Simulation summary

According to GGA-PBE, SrMgInAg in No. 139 has a density of states within about 0.4 eV of the Fermi level of 0.481 states/eV per atom. At the GGA-PBE level, Hf substituting for Y in YC2 in Immm (under +1% of biaxial strain in the (100) plane, 1 in 8) shows a density of states within about 0.4 eV of the Fermi level of 0.274 states/eV per atom. According to GFN1-xTB (tight binding), a neutral Si vacancy (VSi) (site 8 of 8) in Si₄C in No. 8 (30-atom supercell) has a density of states within about 0.4 eV of the Fermi level of 0.256 states/eV per atom. According to r²SCAN, a neutral O interstitial in ZrTaB4 in P6/mmm (24-atom cell) has a density of states within about 0.4 eV of the Fermi level of 0.192 states/eV per atom. According to GGA-PBE, NbWSe₄ in No. 164 has a density of states within about 0.4 eV of the Fermi level of 0.384 states/eV per atom. At the GGA-PBE level, TiTaNbC₃ in No. 10 shows a density of states within about 0.4 eV of the Fermi level of 0.326 states/eV per atom. According to LDA, Co substituting for Pd (site 1 of 2) in Pd3Ni4Ge4Si in Fmm2 (1 in 6) (remark: doubtful: the average over energy may be far from the value at the Fermi level itself, and can even change the other way) has a density of states within about 0.4 eV of the Fermi level of 0.515 states/eV per atom. According to r²SCAN, Cl substituting for N in Zr2CN in R-3m (1 in 7) has a density of states within about 0.4 eV of the Fermi level of 0.255 states/eV per atom. At the GGA-PBE level, TaNbN2 in Cm shows a density of states within about 0.4 eV of the Fermi level of 0.090 states/eV per atom. According to PW91, substitutional Pd (PdAg) in silver (1 in every 27 substituted) (remark: doubtful) has a density of states within about 0.4 eV of the Fermi level of 0.238 states/eV per atom. At the r2SCAN+rVV10 level, TiMoSe₄ in No. 187 shows a density of states within about 0.4 eV of the Fermi level of 0.266 states/eV per atom. According to r²SCAN, V₄GaS₈ in No. 216 has a density of states within about 0.4 eV of the Fermi level of 0.201 states/eV per atom, a spin polarisation near the Fermi level of -64.13 % and a largest spin moment on one atom of 1.295 μB. When V4GaS8 (rhombohedral lacunar spinel, R3m) is measured, the ordered moment is 0.22 μB (for V, 1.5 K, powder neutron diffraction). According to r²SCAN, B substituting for C (site 3 of 3) in Hf3W3C5 in Cm (20% B) has a density of states within about 0.4 eV of the Fermi level of 0.274 states/eV per atom. According to GGA-PBEsol, Ga at the Si position (GaSi) (next to 4 Sn) in ordered Sn₀.₂₅Ge₀.₁₂₅Si₀.₆₂₅ in No. 160 (20% Ga doping) has a density of states within about 0.4 eV of the Fermi level of 0.171 states/eV per atom. At the GGA-PBEsol level, neutral antisite Al on the Pt sublattice (AlPt) in B20 AlPt (32-atom supercell) shows a density of states within about 0.4 eV of the Fermi level of 0.175 states/eV per atom. According to revPBE, an ultrathin sheet of ordered ZrSnS₂Te₁.₅Se₀.₅ has a density of states within about 0.4 eV of the Fermi level of 0.314 states/eV per atom and an energy of mixing from ZrSnS2Se2 and ZrSnS2Te2 as such sheets of 1.008 meV/atom.